We ran PET-OMAD-S (machine-learned potential) on ZrGeSiN4 (I212121, No. 24) (remark: without LO-TO splitting) and found that its ω$_{max}$(Γ) is 843 cm-1. We ran CHGNet 0.3.0 (machine-learned potential) on PtHgIn (P3m1) ((0001) in-plane biaxial strain of -2.4%) and found that its V/N is 23 Å³ per atom. We ran SevenNet-l3i5+D3(BJ) (machine-learned potential) on HgS (mercury sulfide) (P6$_3$mc) and found that its V/N is 26 Å³ per atom. As measured, HgS (F-43m) has a volume of 25.05 Å³/atom (diffraction). We ran DFT-PBE on Al3S4 (Fd-3m) (+2.25% shear strain between [001] and [110]) and found that its N(E) within ~0.4 eV of E$_F$ is 0.235 states/eV per atom. When Al$_4$Sb$_3$P (P-43m) is calculated with MACE-MPA-0 (machine-learned potential), the lowest zone-centre optic mode frequency (negative when imaginary) is 71.77 cm-1. We ran DFT-PBEsol on Ge$_7$Si$_3$ (R3m) (biaxially strained by +3% in the (0001) plane, cell otherwise fixed) (remark: doubtful) and found that its strain energy is 21.62 meV atom⁻¹. When MnPdF$_4$ (Cmmm) is calculated with MACE-MPA-0 (machine-learned potential), the V/N is 14 Å³ per atom. We ran DFT-PBE on Fe$_3$Pt (Pm-3m) (remark: doubtful) and found that its N(E) within ~0.2 eV of E$_F$ is 1.474 states/eV per atom and its Fermi-surface average of v$_F$ is 3.701 10⁵ m/s. When CdCr2P2O10 (Fddd) is calculated with PBE+U, the V/N is 11 Å³ per atom. We ran DFT-r2SCAN on cubic thallium iodide and found that its harmonic mean of the directional hole effective masses is 0.597 m₀, its shear modulus (VRH average) is 8.63 GPa, its Young's modulus (Voigt–Reuss–Hill average) is 22.64 GPa, its elastic constant C$_{11}$ is 36.94 GPa and its elastic constant C$_{12}$ is 11.65 GPa. When BiSbTe3 (Cc) is calculated with WC (remark: doubtful: it includes the strain energy of another functional's geometry), the E$_{form}$ is 0.0 eV per atom. When PNbSb2O10 (Pm, No. 6) is calculated with SevenNet-l3i5 (machine-learned potential), the E$_{form}$ is -1.6 eV per atom. When a 2D sheet of MoTe$_4$Br (in-plane uniaxial ε = +1%, ⊥ shortest lattice translation) is calculated with SevenNet-0 (machine-learned potential), the lowest zone-centre optic mode frequency (negative when imaginary) is 23.68 cm-1. We ran PET-OMat-S (machine-learned potential) on Pb2Se2VO8Cl (P21) (at 2 GPa) and found that its V/N is 16 Å³ per atom. As measured, Pb2Se2VO8Cl (P21) at ambient pressure has a volume of 15.75 Å³/atom (293 K, diffraction). When Cs$_3$BrI$_2$ (C2/m) (under an applied pressure of 6 GPa) is calculated with PBE+D3(BJ), the V/N is 36 Å³ per atom. When LuNd$_2$Ni$_3$Si$_6$ (Cmmm) is calculated with DFT-PBE, the a is 5.307 Å, the cell length b is 19.55 Å and the length of lattice vector c is 7.925 Å.